DFT results

Experiment gives unstrained TiO2 (I41/amd) a volume of 11.17 Å³/atom (diffraction). GFN1-xTB (tight binding) gives anatase TiO2 (-1.2% (001) biaxial strain) a mean atomic volume of 10.1 Å^3/atom. In experiments on ZnS (β, F-43m), the static permittivity is 8.6 (300 K). GGA-PBEsol predicts that hexagonal ZnS has an εs of 8.9. HSE06@PBE gives HfSnSi2O8 (space group I-4m2, #119) (uniaxially strained by -1% along [001]) a theoretical smallest valence-to-conduction band gap at the same k-point of 4.830 eV. LDA gives Ge2SiN4 (space group P2_1/m, #11) (+1.6% (001) biaxial strain) (remark: doubtful) an energy relative to the unstrained structure of 6.959 meV/atom. r²SCAN gives Au2CuInSn4 (space group P2/m, #10) (uniaxially strained by +2.25% along [100]) a distance from In to its farthest first-shell neighbor of 3.224 Å and an average lateral strain of -0.772 %. r²SCAN predicts that Ba2ZrRuO6 (space group P4/mmm, #123) has a density of states N(E) averaged over approximately EF ± 0.2 eV of 0.206 states/eV per atom, an electron spin polarization in an energy window around EF of -82.71 % and a largest local spin magnetic moment μ_spin of 1.538 μ_B. GGA-PBEsol predicts that Au8Sb3As (space group P4mm, #99) (in the unit cell of Cu8Sb3As) has a mean distance to the closest neighbouring atom of 2.464 Å and an Au-site bond distance averaged over the first neighbor shell of 2.690 Å. r²SCAN predicts that Ca2CoAl3O8 (space group P21) has a magnetization M of 0.00 Bohr magnetons per atom. SevenNet-l3i5 (machine-learned potential) gives Y6ScAlN8 (space group C2/m, #12) a bulk elastic modulus of 163 GPa. GGA-PBE gives InGaAl2O6 (space group R3, #146) (-0.8% (0001) biaxial strain) an energy relative to the unstrained structure of 2.009 meV/atom and a mean in-plane stress σ∥ (positive = tensile) of -3.666 GPa. GGA-PBEsol predicts that AuCr2GaO4 (space group C2/m, #12) (+2% (001) biaxial strain) (remark: not the ground state) has a theoretical band gap of 0.00 eV. GGA-PBEsol gives CoRu2Cu (space group P-6m2, #187) (remark: doubtful: it includes the strain energy of another functional's geometry) a formation energy per atom of 0.22 eV atom⁻¹.